formula; space group; case; theory; remark; result; observed
TiTaMoSi6; P2; -; PET-MAD-S 1.6 (machine-learned potential); -; cell volume per atom 13.7 Å³ per atom; -
Nb3SnS8; R3m; -; PBE+D3(BJ); -; "ρ_calc 4.634 g cm⁻³; mean distance to the closest neighbouring atom 2.475 Å; cell parameter a 6.773 Å; c-axis length 17.69 Å; mean bond length between the Sn site and its 6 nearest neighbours 2.609 Å"; -
Ba3Hf2TiO9; P-3m1; -; PBEsol; -; cell volume per atom 13.8 Å³ per atom; -
InGaAlAs3; P3m1; -; PBEsol; -; compression modulus 65 GPa; -
Ba2STe; R-3m; +0.75% biaxial strain in the (0001) plane; PBEsol; -; cell volume per atom 36.8 Å³ per atom; -
calcite-type AlBO3; R-3c; -; HSEsol; -; computed smallest valence-to-conduction band gap at the same k-point 7.848 eV; -
AsNbO4; Pna21; +0.8% uniaxial strain along [001]; HSE06@PBE; -; computed Eg 4.45 eV; -
SiGe5N8; Cc; -; PBE; -; CBM effective mass 0.31 m0; -
Na2Li2OSe; R-3m; -; PBEsol; without LO-TO splitting; highest optical phonon frequency at Γ 430 1/cm; -
ordered In0.5Ga0.5P; P3m1; -; BLYP+D3; -; computed Eg 0.29 eV; In0.5Ga0.5P (alloy, F-43m): band gap 1.9 eV (295 K)
CuNbO3; R-3c; -; PBE; -; CBM effective mass 0.52 m0; -
MnNbBr6; P-31m; -; LDA; -; maximum site-projected spin moment 3.941 μ_B; -